{"compound": "BaCuGa", "space_group": "P6̄m2, #187", "method": "GGA-PBEsol", "volume per atom [A^3/atom]": 25.4}
{"compound": "IrRhZn₄Si₂", "space_group": "P6̄m2, #187", "method": "GGA-PBEsol", "volume per atom [A^3/atom]": 14.4}
{"compound": "eta-Ti3N2", "space_group": "R-3m", "system": "at 20 GPa", "method": "GGA-PBEsol", "volume per atom [A^3/atom]": 10.1}
{"compound": "ScIr₂Pb", "space_group": "Fm3̄m, #225", "method": "rMS-RPBEl", "volume per atom [A^3/atom]": 17.5}
{"compound": "Mg₂Hg₄Se₃S₃", "space_group": "P1, #1", "method": "HSE", "volume per atom [A^3/atom]": 26.5}
{"compound": "hexagonal cadmium selenide", "system": "-1% biaxial strain in the (10-10) plane", "method": "PBEsol+D3(BJ)", "volume per atom [A^3/atom]": 27.2, "measured": "unstrained CdSe (P63mc): volume = 28.05 Å³/atom (diffraction)"}
{"compound": "TaIr₂Ga", "space_group": "I4/mmm, #139", "method": "MS1", "volume per atom [A^3/atom]": 14.8}
{"compound": "In2Al5As4Bi3", "space_group": "R3m", "method": "LDA", "volume per atom [A^3/atom]": 27.3}
{"compound": "K2Pt", "space_group": "Fm-3m", "method": "LDA", "volume per atom [A^3/atom]": 31.9}
{"compound": "Se₂Br", "space_group": "C2/m, #12", "method": "r²SCAN+D3(BJ)", "volume per atom [A^3/atom]": 28.0}
{"compound": "Hf₄RhAu", "space_group": "P4/mmm, #123", "method": "PET-MAD-S 1.6 (machine-learned potential)", "volume per atom [A^3/atom]": 19.5}
{"compound": "AgSn", "space_group": "P2₁/m, #11", "method": "optPBE-vdW", "volume per atom [A^3/atom]": 23.1}
{"compound": "GaAl₃N₃As", "space_group": "Cm, #8", "system": "at 4 GPa", "method": "LDA", "volume per atom [A^3/atom]": 12.6}
{"compound": "VPd", "space_group": "Pmma, #51", "system": "+0.75% uniaxial strain along [100]", "method": "optPBE-vdW", "volume per atom [A^3/atom]": 14.4}
{"compound": "ScZr₂AgCu₂Al₃", "space_group": "Amm2, #38", "method": "WC", "volume per atom [A^3/atom]": 17.0}
{"compound": "CaLaIn₄", "space_group": "Imm2, #44", "method": "HISS", "volume per atom [A^3/atom]": 27.8}
{"compound": "MgAg2Zn3", "space_group": "P6/mmm", "method": "r²SCAN+SOC", "volume per atom [A^3/atom]": 17.0}
{"compound": "ZrNbAl4", "space_group": "F-43m", "method": "r²SCAN", "volume per atom [A^3/atom]": 16.6}
{"compound": "AuSnSb", "space_group": "F4̄3m, #216", "method": "r²SCAN", "volume per atom [A^3/atom]": 26.1}
{"compound": "Cd₄SSe₂Te", "space_group": "Pmm2, #25", "method": "GGA-PBEsol", "volume per atom [A^3/atom]": 28.6}
{"compound": "La₃YO₈", "space_group": "Cm, #8", "method": "AM05", "volume per atom [A^3/atom]": 14.5}
{"compound": "KRbCdFCl₃", "space_group": "Imm2, #44", "method": "GGA-PBEsol", "volume per atom [A^3/atom]": 26.3}
{"compound": "MoVAl₆", "space_group": "P4/mmm, #123", "method": "r²SCAN+SOC", "volume per atom [A^3/atom]": 14.7}
{"compound": "Ta₃ZrW₂", "space_group": "P4/mmm, #123", "method": "vdW-DF3-opt1", "volume per atom [A^3/atom]": 17.7}
{"compound": "SrCu₂O₂", "space_group": "I4₁/amd, #141", "system": "-2% uniaxial strain along [001]", "method": "rigid-ion Morse (force field)", "remark": "doubtful: it relaxed to a cell whose proportions differ from the given one's by over 8%", "volume per atom [A^3/atom]": 13.6}
{"compound": "ZrPtSSe3", "space_group": "P3m1", "system": "+0.75% biaxial strain in the (0001) plane", "method": "HSE06+D3(BJ)", "volume per atom [A^3/atom]": 21.5}
{"compound": "CuRhF₄", "space_group": "Cmmm, #65", "method": "rVV10", "volume per atom [A^3/atom]": 12.7}
{"compound": "In4P2AsSb", "space_group": "P3m1", "method": "optB88-vdW", "volume per atom [A^3/atom]": 29.5}
{"compound": "Pt₇Ni", "space_group": "Fm3̄m, #225", "method": "r²SCAN", "volume per atom [A^3/atom]": 14.9}
{"compound": "gallium vanadate", "space_group": "I4̄, #82", "method": "GGA-PBEsol", "volume per atom [A^3/atom]": 20.4}
{"compound": "InGa₃AsSb₃", "space_group": "P3m1, #156", "method": "GAM", "volume per atom [A^3/atom]": 31.6}
{"compound": "Zr₂Ta₂SiGe", "space_group": "Imma, #74", "system": "+2% biaxial strain in the (001) plane", "method": "r²SCAN+SOC", "volume per atom [A^3/atom]": 18.9}